Computed values

crystal & space group & case & method & remark & maximum zone-center phonon frequency (no LO-TO splitting) [1/cm] & experiment \\
\hline
Sc4ZrCd5 & P4/mmm, no. 123 & - & HSE06 hybrid DFT & without LO-TO splitting & 200 & - \\
Pd3Ni3Ag2AuGa6 & R3 & - & PET-OMat-S (machine-learned potential) & without LO-TO splitting & 271 & - \\
C12H14N4O6Zn & P-1 & at 1 GPa & r2SCAN+D3(BJ) & without LO-TO splitting & 3426 & - \\
VAl2Mo2C5 & R3m & - & SevenNet-0 (machine-learned potential) & without LO-TO splitting & 678 & - \\
alpha-NbO2 & I41/a & +3.6% shear strain between [001] and [110] & r2SCAN meta-GGA & without LO-TO splitting & 780 & - \\
CaGeBr6 & Fm-3m, no. 225 & - & PET-MAD-S 1.6 (machine-learned potential) & without LO-TO splitting & 216 & - \\
PtCu6 & Fmmm, no. 69 & - & EAM (force field) & without LO-TO splitting & 242 & - \\
Pd4Cu5 & I4/mmm & - & EAM (force field) & without LO-TO splitting & 210 & - \\
B1 RbF & - & - & PBEsol+D3(BJ) & without LO-TO splitting & 166 & highest zone-centre phonon 156 cm⁻¹ (far-infrared reflection) \\
Be2Cd3SSe4 & Imm2, no. 44 & - & PET-MAD-S 1.6+D3(BJ) (machine-learned potential) & without LO-TO splitting & 513 & - \\
Pt2GaSn & Fdd2, no. 43 & - & r2SCAN meta-GGA & without LO-TO splitting & 212 & - \\
TaVNi12Ga2 & I4/mmm, no. 139 & - & MACE-MPA-0 (machine-learned potential) & without LO-TO splitting & 266 & - \\
In2B2PSb3 & P-4m2 & - & DFT (PBEsol) & without LO-TO splitting & 528 & - \\
C8H9NSe & P-1, no. 2 & P = 1 GPa & HSE06+D3(BJ) & without LO-TO splitting & 3261 & - \\
hunchunite (Au2Pb) & - & - & PET-OMat-S (machine-learned potential) & without LO-TO splitting & 168 & - \\
TaNb2VN4 & Pmm2, no. 25 & P = 9 GPa & r2SCAN meta-GGA & without LO-TO splitting & 688 & - \\
C8H8N2O2 & C2/c, no. 15 & P = 1.5 GPa & r2SCAN+D3(BJ) & without LO-TO splitting & 3223 & - \\
ordered Cd0.5Hg0.5S0.5Se0.5 & P3m1, no. 156 & - & r2SCAN meta-GGA & without LO-TO splitting & 246 & - \\
Nb3Mo2Cu & P4/mmm & - & HISS & without LO-TO splitting & 263 & - \\
HfSiO4 & F-43m, no. 216 & - & SevenNet-l3i5 (machine-learned potential) & without LO-TO splitting & 1053 & HfSiO4 (I41/amd): highest zone-centre phonon 1022 cm⁻¹ (powder, Raman spectroscopy) \\
CaYPt2Ga & Imm2, no. 44 & - & HSE06 hybrid DFT & without LO-TO splitting & 216 & - \\
S & I4/mmm, no. 139 & P = 3 GPa & DFT-LDA & without LO-TO splitting & 724 & S (Fddd) at ambient pressure: highest zone-centre phonon 476.8 cm⁻¹ (vibrational spectroscopy below 20 K) \\
MoCo5Si4 & P4/mmm, no. 123 & - & r2SCAN meta-GGA & doubtful; without LO-TO splitting & 452 & - \\
Na2Li4UO6 & P-3m1, no. 164 & - & MACE-MPA-0 (machine-learned potential) & without LO-TO splitting & 715 & - \\
Pd2AuAgSn4 & P-3m1, no. 164 & - & MACE-MPA-0 (machine-learned potential) & without LO-TO splitting & 174 & - \\
Ba2Mg6GaSi2 & Cm & - & SevenNet-l3i5 (machine-learned potential) & without LO-TO splitting & 251 & - \\
MnSiN2 & P63/mmc, no. 194 & - & DFT (PBEsol) & not the ground state; without LO-TO splitting & 876 & - \\
Mn3Co4Pd & P-4m2 & - & PET-OMat-S (machine-learned potential) & without LO-TO splitting & 261 & - \\
FeCo3Pd4Ni6 & Pm, no. 6 & - & EAM (force field) & without LO-TO splitting & 287 & - \\
Ta4V3W & P4/mmm, no. 123 & - & PET-OMAD-S (machine-learned potential) & without LO-TO splitting & 238 & - \\
Ag2In4BiSbSe4 & C222 & - & PET-MAD-S 1.6+D3(BJ) (machine-learned potential) & without LO-TO splitting & 198 & - \\
UIr2Ge2 & I4/mmm, no. 139 & (001) in-plane biaxial strain of +1% & CHGNet 0.3.0 (machine-learned potential) & not the ground state; without LO-TO splitting & 248 & - \\